DFT results

MoS₂ (molybdenum sulfide), 2D sheet, uniaxially strained by +0.75% along a shortest lattice vector / PW91 / energy relative to the unstrained cell: 0.629 meV/atom / uniaxial stress, positive in tension: 0.885 N/m
cubic La₂TiCoO₆ (lanthanum titanium cobalt oxide) [#225], P = 4 GPa / DFT-r2SCAN / density of states within about 0.2 eV of the Fermi level: 0.458 states/eV per atom / spin polarisation near the Fermi level: -99.98 % / largest spin moment on one atom: 2.654 μB; vs observed: La2TiCoO6 (P21/c) at ambient pressure: ordered moment 2.88 μB (for Co, 1.5 K, neutron powder diffraction)
Ag2CaO2 [C2/c] / DFT-PBE / electron effective mass: 0.95 electron masses
tetragonal ordered Na₀.₆Li₀.₄F [#139] / DFT-PBEsol / lattice constant a: 3.167 Å / lattice constant c: 21.68 Å / density: 2.715 g/cm³ / mean distance to the nearest neighbour: 2.051 Å
spinel Ni₃O₄ / DFT-PBEsol / volume: 9.2 Å³ per atom
MgAg [Cmcm] / DFT-r2SCAN / lowest optical phonon at the zone centre (negative if imaginary): 44.15 cm⁻¹
orthorhombic Ta₂O₅ (tantalum oxide) [#65], P = 7.5 GPa / DFT-PBEsol (remark: without LO-TO splitting) / highest zone-center phonon: 908 cm⁻¹
WC-type NbN [P-6m2] / SevenNet-0 (machine-learned potential) / volume: 11.1 Å³ per atom; vs observed: volume 10.44 Å³/atom (diffraction)
orthorhombic ordered Sn₀.₅Ge₀.₅O₂ [#31], uniaxial ε_[100] = +4.5%, ε⊥ = 0 / rigid-ion Morse (force field) / energy relative to the unstrained cell: 26.70 meV/atom / uniaxial stress, positive in tension: 16.89 GPa
rhombohedral ordered Zn₀.₅Cd₀.₅SnO₃ [#146] / PW91+U / hole mass (harmonic mean over directions): 2.670 m_e
Co2Al3Sn [Fd-3m] / DFT-PBE / volume: 15.0 Å³ per atom
GaAlN2 [P3m1], +2% biaxial strain in the (0001) plane / HSE06@PBE / calculated band gap: 3.67 eV
SnSiO4 [Cmmm], +3% biaxial strain in the (001) plane, other dimensions held / DFT-PBEsol / calculated band gap: 1.42 eV
cubic Ca₂TiSnO₆ (calcium titanium tin oxide) [#225] / rigid-ion Morse (force field) (remark: doubtful: the cell is unstable against strain in DFT) / bulk modulus: 168 GPa
tetragonal ordered TiGa₀.₅Al₀.₅ [#123], +0.75% (001) biaxial strain / DFT-PBE / strain normal to the (001) plane: -0.727 %
rhombohedral ordered In₁.₅Al₀.₅O₃ [#146], sheared by +4.5% between the [112̄0] and [0001] axes / DFT-PBE / electron effective mass: 0.19 electron masses
tetragonal La₂PdSiO₆ [#123] / LAK (remark: doubtful: it includes the strain energy of another functional's geometry) / formation energy: -2.68 eV per atom
AuAg3In [R3m], -3% biaxial strain in the (0001) plane / DFT-PBEsol / density of states within about 0.2 eV of the Fermi level: 0.269 states/eV per atom / mean in-plane stress, positive in tension: -6.046 GPa
NaAuC2N2 [R-3], -1% biaxial strain in the (0001) plane / DFT-PBEsol / electron effective mass: 0.18 electron masses
ScP2S4I [P4/mmm], at 1.5 GPa / SCAN / density of states within about 0.2 eV of the Fermi level: 0.261 states/eV per atom
monoclinic ordered ZnIn₀.₅Al₁.₅O₄ [#8] / PBEsol+D3(BJ) / electron effective mass: 0.29 electron masses
orthorhombic WMo₂ReSe₈ (tungsten molybdenum rhenium selenide) [#25], +2% (010) biaxial strain / optB86b-vdW / density of states within about 0.4 eV of the Fermi level: 0.246 states/eV per atom
NbSbBr [P3m1], +1% biaxial strain in the (0001) plane / PBE+D3(BJ) / strain normal to the (0001) plane: -0.622 %
monoclinic TiWO₅ (titanium tungsten oxide) [#6] / RPBE / formation energy: -2.41 eV per atom